First-principles data

| compound | symmetry | case | lab value | functional | remark | result |
|---|---|---|---|---|---|---|
| WPt2Cu | P4/mmm, tetragonal | - | - | PET-OMat-S (machine-learned potential) | - | average volume per atom 14.7 Å³ per atom |
| half-Heusler ZrNiGe | F-43m | -1.5% biaxial strain in the (001) plane | - | DFT (PBEsol) | - | minimum optical phonon frequency ω_min at the Γ point (imaginary modes negative) 212.4 cm⁻¹; directionally averaged lattice thermal conductivity κ_L at 300 K 21.08 W m⁻¹ K⁻¹; in-plane (⊥ c) lattice thermal conductivity at 300 K 21.30 W m⁻¹ K⁻¹; c-axis lattice thermal conductivity at 300 K 20.63 W m⁻¹ K⁻¹; average lattice thermal conductivity of the isotopically pure crystal at 300 K 24.32 W m⁻¹ K⁻¹ |
| LaAuZn2Sn | Imm2 | - | - | PET-OMat-S (machine-learned potential) | - | ΔH_f -0.53 eV per atom |
| η-Hf3N2 | R-3m | - | - | HSE06+D3(BJ) | - | average volume per atom 13.5 Å³ per atom |
| Sr2Zn2OSe2F2 | I4/mmm, tetragonal | - | - | SevenNet-l3i5 (machine-learned potential) | - | minimum optical phonon frequency ω_min at the Γ point (imaginary modes negative) -58.65 cm⁻¹ |
| RbTl2NbSe4 | I-42m, tetragonal | - | - | r2SCAN+rVV10 | - | ΔH_f -0.89 eV per atom |
| YTlSTe | R3m, rhombohedral | - | - | DFT-LDA | - | average volume per atom 28.2 Å³ per atom |
| Cu4Si | I4/m, tetragonal | +0.75% strain applied along the [001] axis | - | r2SCAN meta-GGA | - | ⟨ε_⊥⟩ -0.278 % |
| MgGa2Se2Te2 | C2, monoclinic | - | - | HSE06 hybrid DFT | - | harmonic mean of the directional hole effective masses 0.346 mₑ |
| In4P3As | R-3m, rhombohedral | - | - | r2SCAN meta-GGA | - | minimum optical phonon frequency ω_min at the Γ point (imaginary modes negative) 56.98 cm⁻¹ |
| MgY2Ag | P4/mmm, tetragonal | - | - | PET-MAD-S 1.6 (machine-learned potential) | - | arithmetic mean of the Voigt and Reuss shear moduli 23.40 GPa; Hill Young's modulus E_H 60.69 GPa; elastic modulus C11 74.04 GPa; elastic modulus C12 38.56 GPa; elastic modulus C13 42.07 GPa; elastic modulus C33 57.57 GPa |
| Mg2ZnO3 | Cc, monoclinic | (001) in-plane biaxial strain of -2.4% | - | DFT (PBEsol) | - | ε(0) 6.7 |
| Ga2AlNSb2 | I-4m2, tetragonal | - | - | DFT-LDA | - | ΔH_f 0.36 eV per atom |
| NbV3C4 | Pm-3m | - | - | HSE06 hybrid DFT | - | calculated band gap 0.00 eV |
| Ta4C3O | Pm-3m, cubic | - | - | SevenNet-0 (machine-learned potential) | - | arithmetic mean of the Voigt and Reuss shear moduli 108.0 GPa; Hill Young's modulus E_H 290.1 GPa; max. Γ phonon freq. (computed cell) 442.7 cm⁻¹; Voigt-Reuss-Hill Poisson ratio ν_VRH 0.343; longitudinal wave speed c_L in a polycrystal 5.614 km s⁻¹; v_t (polycrystal) 2.744 km s⁻¹ |
| SrGaAlTe4 | P4/nbm, tetragonal | - | - | r2SCAN+D3(BJ) | - | ΔH_f -0.94 eV per atom |
| Mg3Y3Zn2Al | P-62m, hexagonal | - | - | SCAN | - | density of states N(E) averaged over approximately E_F ± 0.2 eV 0.572 states/eV per atom |
| CaTi2O4-type MgAl2O4 | - | -0.5% strain applied along the [001] axis | - | MACE-MPA-0 (machine-learned potential) | - | E(ε) − E(0) 0.242 meV per atom; uniaxial stress (+ tensile, − compressive) -1.750 GPa |
| BaPtSn2Si | I4mm, tetragonal | - | - | HSE06 hybrid DFT | - | ΔH_f -0.70 eV per atom |
| PtAg3 | Pm-3m | at 2 GPa | - | DFT-LDA | - | calculated band gap 0.00 eV |
| Br4ICl3 | Imm2, orthorhombic | - | - | DFT-LDA | - | ΔH_f -0.45 eV per atom |
| NaAu3ZrSe4 | P-43m, cubic | - | - | r2SCAN meta-GGA | - | average volume per atom 26.9 Å³ per atom |
| Cu2Ag2SnSb | P4mm | - | - | OFR2 | - | ΔH_f 0.08 eV per atom |
| TiHfSb | I4/mmm | - | - | vdW-DF3-opt2 | - | average volume per atom 20.4 Å³ per atom |
| EuAg2Zn2 | I4/mmm, tetragonal | - | - | PBEsol+U | - | calculated band gap 0.00 eV |
| Mg2CdZnO4 | Pmmm, orthorhombic | - | - | r2SCAN+rVV10 | - | calculated lowest direct bandgap 1.657 eV |
| Ti4W | I4/m, tetragonal | - | - | r2SCAN+rVV10 | - | density of states N(E) averaged over approximately E_F ± 0.2 eV 1.515 states/eV per atom |
| CdAlSbS | R3m, rhombohedral | - | - | PET-OMAD-S (machine-learned potential) | without LO-TO splitting | highest Γ-point phonon frequency 406 cm⁻¹ |
| InGa3N4 | P-43m, cubic | - | In0.25Ga0.75N (alloy, wurtzite, P63mc): band gap = 2.71 eV (film, spectroscopic ellipsometry) | HSEsol | - | calculated band gap 2.09 eV |
| BaS2 | Immm, orthorhombic | (010) in-plane biaxial strain of +2.4% | BaS2 (C2/c): highest zone-centre phonon = 474 cm⁻¹ (nanostructure, Raman) | DFT (PBEsol) | without LO-TO splitting | highest Γ-point phonon frequency 477 cm⁻¹ |
| Hf2ZrS2Te2Se2 | C2/m, monoclinic | - | - | HSE03 | - | calculated band gap 0.00 eV |
| RhPdCuAl | F-43m | +2% biaxial strain in the (111) plane | - | HSE06 hybrid DFT | - | average volume per atom 13.6 Å³ per atom |